DFT results

orthorhombic CuPb2Sn2 (Ccc2) (in the unit cell of AuPb2Sn2) was studied in PBEsol+D3(BJ), where its calculated bandgap energy equals 0.0 eV. tetragonal MoWO5 (I4mm) was studied in SevenNet-l3i5 (machine-learned potential), where its wavenumber of the lowest-lying optical phonon at the Brillouin zone centre (negative if imaginary) equals -130.2 cm^-1. Experimentally, Sr2CrO4 (I4/mmm) has a band gap of 0.3 eV (film, in-plane optical conductivity). Within r²SCAN, K2NiF4-type Sr2CrO4 is found to have a calculated bandgap energy of 0.0 eV. Within GGA-PBEsol, tetragonal MoGeSi (I4mm) is found to have a C44 of 175.1 GPa. monoclinic W3Mo5 (C2/m) was studied in PET-OMAD-S (machine-learned potential), where its bulk modulus B equals 273 GPa. Within MACE-MPA-0 (machine-learned potential), TiMn4Al8 (I4/mmm) is found to have an E_f of -0.3 eV/atom. Within PBE+D3(BJ), orthorhombic Ba2LaCu3O7 (Pmmm) (+3% [001] uniaxial strain) is found to have a calculated bandgap energy of 0.0 eV. Within GGA-PBEsol, orthorhombic NaOH (Pbcm) (-0.75% (010) biaxial strain) is found to have a largest H–ligand distance in the first coordination shell of 0.988 Å.